DFT results

According to optB88-vdW, Y2GaAlN4 (Pmm2) (lattice parameters set to In2GaAlN4 values) has a theoretical band gap E_g of 1.21 eV.
At the mBJ level, SnSi2O6 (C2) (external pressure of 1.5 GPa) shows a theoretical band gap E_g of 5.69 eV.
At the LDA level, CaZn3O4 (Amm2) (+2% biaxial strain parallel to (010), zero out-of-plane strain) shows a theoretical band gap E_g of 1.24 eV.
According to HSE, HfZrTiO6 (Imm2) has a theoretical band gap E_g of 3.21 eV.
At the HSE06@PBE level, columbite-type SnO2 shows a theoretical band gap E_g of 2.61 eV. Experiment gives SnO2 (Pbcn) a band gap of 3.74 eV (film, optical transmission).
According to GW (G0W0@PBE), SnPbO3 (Amm2) has a theoretical band gap E_g of 2.97 eV. Experiment gives SnPbO3 (Fd-3m) a band gap of 2.8 eV (powder, UV-vis diffuse reflectance).
At the HSE06@PBE level, CdMgSSe (P3m1) (at 4 GPa) shows a theoretical band gap E_g of 2.43 eV.
At the LDA level, SnSiO4 (P63) (biaxially strained by -2% in the (0001) plane) shows a theoretical band gap E_g of 2.83 eV.
At the GGA-PBE level, HfSO5 (Pnma) shows a theoretical band gap E_g of 4.24 eV.
According to HSE, cubic SrTiO3 (Pm-3m) (lattice parameters set to BaTiO3 values) has a theoretical band gap E_g of 3.08 eV. In experiments on unstrained SrTiO3 (perovskite, Pm-3m), the band gap is 3.25 eV (indirect).
According to rev-vdW-DF2, Sr2Sn2As3Cl3 (Cm) (biaxially strained by -2.25% in the (100) plane) (remark: doubtful) has a theoretical band gap E_g of 0.00 eV.
According to PBE0@PBE, MgPbZnS3 (Imm2) (external pressure of 4 GPa) has a theoretical band gap E_g of 1.75 eV.